wurtzite CdSe (P63mc), on the r2SCAN+rVV10 structure by r²SCAN with spin-orbit coupling (remark: by independent particles and with the shift to HSE06's gap, at long wavelengths) -> real part of the refractive index 2.46, refractive index anisotropy (Δn) 0.0103; vs measured: refractive index 2.42 (beyond 8 um), size of the birefringence 0.019 (single crystal, positive uniaxial)
zinc-blende aluminum antimonide by RPBE (remark: of the electrons alone, at long wavelengths) -> real part of the refractive index 3.45, refractive index anisotropy (Δn) 0.000; vs measured: refractive index 3.4 (approximate)
C-type scandia, structure relaxed at the r²SCAN level by r²SCAN with independent particles and HSE06's gap, at long wavelengths -> real part of the refractive index 1.98, refractive index anisotropy (Δn) 0.000; vs measured: refractive index 1.99
CdCl2-type nickel(II) iodide, lattice parameters and atomic positions from r2SCAN+D3 by HSE06 hybrid DFT (remark: on the structure from r²SCAN+D3, of the electrons alone, at long wavelengths) -> real part of the refractive index 2.37, refractive index anisotropy (Δn) 0.329
calcium indium niobium oxide Ca2InNbO6 (P2_1/c, No. 14) by DFT (PBEsol) (remark: of the electrons alone, at long wavelengths) -> real part of the refractive index 2.20, refractive index anisotropy (Δn) 0.0333
rock-salt lead(II) telluride (Fm-3m, No. 225), at the r2SCAN+rVV10 geometry by r²SCAN+rVV10 with independent particles and G0W0's gap (remark: at long wavelengths) -> real part of the refractive index 4.62, refractive index anisotropy (Δn) 0.000; vs measured: refractive index 5.5 (infrared, over 3.5-40 um)
Pb5(PO4)3Cl (P63/m) by revPBE (remark: of the electrons alone, at long wavelengths) -> real part of the refractive index 2.03, refractive index anisotropy (Δn) 0.0122; vs measured: refractive index 2.06 (pyromorphite, at 589 nm, mean index), size of the birefringence 0.01 (pyromorphite, at 589 nm, uniaxial negative)
alpha-BiB3O6 (C2), on the r2SCAN structure by r²SCAN with independent particles and G0W0's gap, at long wavelengths -> real part of the refractive index 1.75, refractive index anisotropy (Δn) 0.104; vs measured: refractive index 1.919 (single crystal, greatest principal value)
YAG (yttrium aluminum garnet) by r²SCAN0 (remark: of the electrons alone, at long wavelengths) -> real part of the refractive index 1.78, refractive index anisotropy (Δn) 0.000; vs measured: refractive index 1.83 (garnet, single crystal, at 589 nm, synthetic crystal)
NaCl-type lithium iodide by r2SCAN meta-GGA (remark: of the electrons alone, at long wavelengths) -> real part of the refractive index 1.95, refractive index anisotropy (Δn) 0.000; vs measured: refractive index 1.955 (at 589 nm, 298 K)
orthorhombic Sb2Se3 (Pnma), on the r2SCAN+rVV10 structure by r²SCAN with spin-orbit coupling (remark: by independent particles and with the shift to HSE06's gap, at long wavelengths) -> real part of the refractive index 3.92, refractive index anisotropy (Δn) 0.703; vs measured: refractive index 4.05 (at 1550 nm, crystalline state, ellipsometry)
corundum-type Mg4Ta2O9 by DFT-LDA (remark: of the electrons alone, at long wavelengths) -> real part of the refractive index 1.97, refractive index anisotropy (Δn) 0.0231
barium terbium niobium oxide Ba2TbNbO6 (I4/m, No. 87) by r²SCANh (remark: of the electrons alone, at long wavelengths) -> real part of the refractive index 2.07, refractive index anisotropy (Δn) 0.0124
rock-salt silver(I) chloride (Fm-3m, No. 225) by BLYP (remark: of the electrons alone, at long wavelengths) -> real part of the refractive index 2.17, refractive index anisotropy (Δn) 0.000; vs measured: refractive index 2.07 (printed as n_e)
rock-salt lithium chloride (Fm-3m, No. 225) by RPBE (remark: of the electrons alone, at long wavelengths) -> real part of the refractive index 1.68, refractive index anisotropy (Δn) 0.000; vs measured: refractive index 1.662 (at 589 nm, 298 K)
baghdadite (Ca3ZrSi2O9) by DFT-LDA (remark: of the electrons alone, at long wavelengths) -> real part of the refractive index 1.84, refractive index anisotropy (Δn) 0.0259; vs measured: refractive index 1.67 (baghdadite, single crystal, at 589 nm, greatest principal value, natural, about 11% Ti on Zr site)
KTA (potassium titanyl arsenate) by DFT (PBE) (remark: of the electrons alone, at long wavelengths) -> real part of the refractive index 1.93, refractive index anisotropy (Δn) 0.110; vs measured: size of the birefringence 0.0863 (at 1064 nm)
orthorhombic barium disilicate by PBE0 (remark: of the electrons alone, at long wavelengths) -> real part of the refractive index 1.59, refractive index anisotropy (Δn) 0.0254; vs measured: refractive index 1.617 (sanbornite (β, orthorhombic), at 589 nm, single value for biaxial crystal)
BaCuB2O5 (C2, No. 5) by HSE06+D3 (remark: of the electrons alone, at long wavelengths) -> real part of the refractive index 1.72, refractive index anisotropy (Δn) 0.178
cubic calcium fluoride by r²SCAN+D3 (remark: of the electrons alone, at long wavelengths) -> real part of the refractive index 1.48, refractive index anisotropy (Δn) 0.000; vs measured: refractive index 1.42 (at 2000 nm, 298 K); CaF2 (Fm-3m): size of the birefringence 0.0025 (evaporated film, from columnar microstructure, optic axis normal to film)
monoclinic gallium(II) telluride by DFT (PBE) (remark: of the electrons alone, at long wavelengths) -> real part of the refractive index 2.84, refractive index anisotropy (Δn) 0.718
monoclinic gallium(III) oxide by HSE06 hybrid DFT (remark: of the electrons alone, at long wavelengths) -> real part of the refractive index 1.89, refractive index anisotropy (Δn) 0.0369; vs measured: refractive index 1.88 (single crystal, at 980 nm, higher of two values)
calcite-type magnesium carbonate by DFT-LDA (remark: of the electrons alone, at long wavelengths) -> real part of the refractive index 1.69, refractive index anisotropy (Δn) 0.191; vs measured: refractive index 1.634 (calcite type, geometric mean of ordinary (twice) and extraordinary indices), size of the birefringence 0.208 (magnesite, single crystal)
cryolite (sodium aluminum fluoride) by PBE0 (remark: of the electrons alone, at long wavelengths) -> real part of the refractive index 1.34, refractive index anisotropy (Δn) 0.00155; vs measured: refractive index 1.3389 (cryolite, at 589 nm, anisotropic crystal), size of the birefringence 0.001 (cryolite, single crystal, at 589 nm)